DFT results

* WMoIrCoCu4 (Amm2): r²SCAN V/N 12.9 Å³/atom
* PbSnO2 (P4/nmm): revPBE+D3(BJ) V/N 18.8 Å³/atom
* Th3Sc (Pm-3m): LDA V/N 28.3 Å³/atom
* Hf₃ZrMo₂N₆ (R3): SevenNet-0 (machine-learned potential) V/N 11.3 Å³/atom
* Hf₄AlGa (I422): SevenNet-l3i5 (machine-learned potential) V/N 20.0 Å³/atom
* CuTlSe2 (I-42d): MACE-MPA-0 (machine-learned potential) V/N 26.6 Å³/atom [lab value: volume = 24.81 Å³/atom (diffraction)]
* α-quartz SiO2 (P3221): GGA-PBEsol V/N 12.9 Å³/atom [lab value: volume = 13.03 Å³/atom (diffraction)]
* chalcopyrite CuInSe₂ (I-42d): GGA-PBEsol V/N 24.1 Å³/atom [lab value: volume = 24.24 Å³/atom (diffraction)]
* Fe₂CoNi (Imm2): GGA-PBE V/N 11.3 Å³/atom
* ZrGe₂Si₃N₈ (Pm): PET-MAD-S 1.6 (machine-learned potential) V/N 12.1 Å³/atom
* Sn₃Ge₅ (P-43m): PET-MAD-S 1.6 (machine-learned potential) V/N 27.5 Å³/atom
* VSe2 (P-3m1): PBE+D3(BJ) (remark: not the ground state) V/N 18.8 Å³/atom